{"compound": "(110) Cu2SiO3 surface", "space_group": "#36", "system": "thickness t = 14.0 Å", "method": "DFT-r2SCAN", "surface energy per unit area [J/m2]": 0.65}
{"compound": "(110) AlWTaTi surface", "space_group": "#99", "system": "thickness t = 9.2 Å", "method": "DFT-PBEsol", "E_vac − EF [eV]": 4.89}
{"compound": "Al5Mo", "space_group": "#167", "system": "substitutional Li impurity at the Mo site (LiMo), substituted fraction x = 1/8", "method": "r2SCAN+SOC", "substitutional energy [eV]": 2.20}
{"compound": "Y5Cd", "space_group": "P4/mmm", "method": "DFT-r2SCAN", "second-order elastic constant C33 [GPa]": 54.03, "second-order elastic constant C44 [GPa]": 32.17, "Voigt-Reuss-Hill Poisson ratio ν_VRH": 0.283, "polycrystalline longitudinal elastic wave velocity vl [km/s]": 3.725, "polycrystalline transverse sound velocity [km/s]": 2.050, "ΘD (elastic) [K]": 216.4}
{"compound": "Ge4SSeTe2", "space_group": "#160", "system": "neutral Ge antisite on the Se site (GeSe), 32-atom supercell", "method": "DFT-PBEsol", "average outward displacement of the defect's nearest neighbors [Å]": -0.126, "maximum host-atom displacement [Å]": 0.136}
{"compound": "PtOF2", "space_group": "#29", "method": "DFT-r2SCAN", "remark": "doubtful: it includes the strain energy of another functional's geometry", "formation energy per atom [eV atom⁻¹]": -1.09}
{"compound": "In4Al3PAs6", "space_group": "R3m", "system": "neutral Al-on-As antisite (site 3 of 6), 42-atom cell, from the pure elements", "method": "MACE-MPA-0 (machine-learned potential)", "defect formation enthalpy ΔHf [eV]": 1.87}
{"compound": "GeS", "space_group": "#38", "system": "substitutional Ga impurity at the Ge site (GaGe) (4-fold site), substituted fraction x = 1/12", "method": "DFT (LDA)", "remark": "doubtful: it includes the strain energy of another functional's geometry", "substitutional energy [eV]": 0.04}
{"compound": "(11-20) Y3La2 surface", "space_group": "#166", "system": "thickness t = 3.6 Å", "method": "DFT-PBEsol", "remark": "doubtful: the cells may differ in a second way, such as a distortion that only some of them made, so their differences needn't come from the stated change", "density of states within about 0.2 eV of the Fermi energy [states/eV per atom]": 2.834}
{"compound": "huntite-type Al3EuB4O12", "system": "substitutional S impurity at the O site (SO) (site 2 of 3), substituted fraction x = 1/24", "method": "DFT-PBEsol", "density of states within about 0.4 eV of the Fermi energy [states/eV per atom]": 0.461, "spin polarization near the Fermi level [%]": 82.78, "total spin moment per cell [μB]": 12, "maximum site-projected spin moment [μB]": 6.161}
{"compound": "Mo3Pt2N", "space_group": "P4132", "system": "(001) surface, 8.5 Å film", "method": "MACE-MPA-0 (machine-learned potential)", "surface energy per unit area [J/m2]": 2.52}
{"compound": "K2NaRhH6", "space_group": "P-3m1", "system": "neutral K vacancy, 30-atom cell, from the pure elements", "method": "DFT-r2SCAN", "defect formation enthalpy ΔHf [eV]": 3.65}
{"compound": "(110) AuRuTi2 surface", "space_group": "#123", "system": "thickness t = 8.6 Å", "method": "DFT-PBEsol", "density of states within about 0.2 eV of the Fermi energy [states/eV per atom]": 0.955}
{"compound": "Bi2SrO4", "space_group": "#166", "system": "two-dimensional crystal, 2-layer stack", "method": "HSE06+D3", "calculated smallest direct gap [eV]": 3.892, "hole effective mass mh* harmonically averaged over directions [m_0]": 0.745}
{"compound": "TiHf3As4", "space_group": "#156", "method": "PET-OMat-S (machine-learned potential)", "second-order elastic constant C44 [GPa]": 109.4, "Voigt-Reuss-Hill Poisson ratio ν_VRH": 0.272, "polycrystalline longitudinal elastic wave velocity vl [km/s]": 4.734, "polycrystalline transverse sound velocity [km/s]": 2.647, "ΘD (elastic) [K]": 326.6}
{"compound": "Hf2Sb", "space_group": "I4/mmm", "method": "HSE12s", "density of states within about 0.4 eV of the Fermi energy [states/eV per atom]": 0.581}
{"compound": "tetragonal SrTiO3", "space_group": "I4/mcm", "system": "Ba substituting for Sr, 1 in 8", "method": "optB88-vdW", "remark": "doubtful", "calculated largest gap near EF [eV]": 1.772, "calculated ε(lowest unoccupied) − ε(highest occupied) [eV]": 1.772, "experiment": "undoped SrTiO3 (perovskite, I4/mcm): band gap = 3.22 eV (single crystal, 8 K, photoluminescence)"}
{"compound": "Cd6Mg4SeS3Te6", "space_group": "#5", "method": "SevenNet-0 (machine-learned potential)", "formation energy per atom [eV atom⁻¹]": -0.70}
{"compound": "RbBrF2", "space_group": "#166", "method": "optB88-vdW", "hole effective mass mh* harmonically averaged over directions [m_0]": 2.872}
{"compound": "D019 GaFe3", "space_group": "#194", "system": "substitutional Pt impurity at the Fe site (PtFe), x_Pt = 5.56%", "method": "N12", "density of states within about 0.4 eV of the Fermi energy [states/eV per atom]": 0.816, "spin polarization near the Fermi level [%]": -30.52, "total spin moment per cell [μB]": 37.53, "maximum site-projected spin moment [μB]": 2.283}
{"compound": "Cr2FeKO8", "space_group": "#12", "system": "neutral Cr-site vacancy (VCr), supercell size: 36 atoms, reference: pure elements", "method": "r2SCAN+rVV10", "remark": "not the ground state; doubtful: it includes the strain energy of another functional's geometry", "defect formation enthalpy ΔHf [eV]": 9.77}
{"compound": "(110) cubic BaF2 surface", "space_group": "#225", "system": "thickness t = 8.7 Å", "method": "DFT-r2SCAN", "ionization potential [eV]": 6.80}
{"compound": "Cu2BSe3", "space_group": "Cmc21", "system": "(100) surface, 11.0 Å film", "method": "BEEF-vdW", "calculated E_gap [eV]": 0.00}
{"compound": "(010) Cd2MgSe3 surface", "space_group": "#44", "system": "thickness t = 19.2 Å", "method": "PBEsol+D3(BJ)", "ionization potential [eV]": 6.00}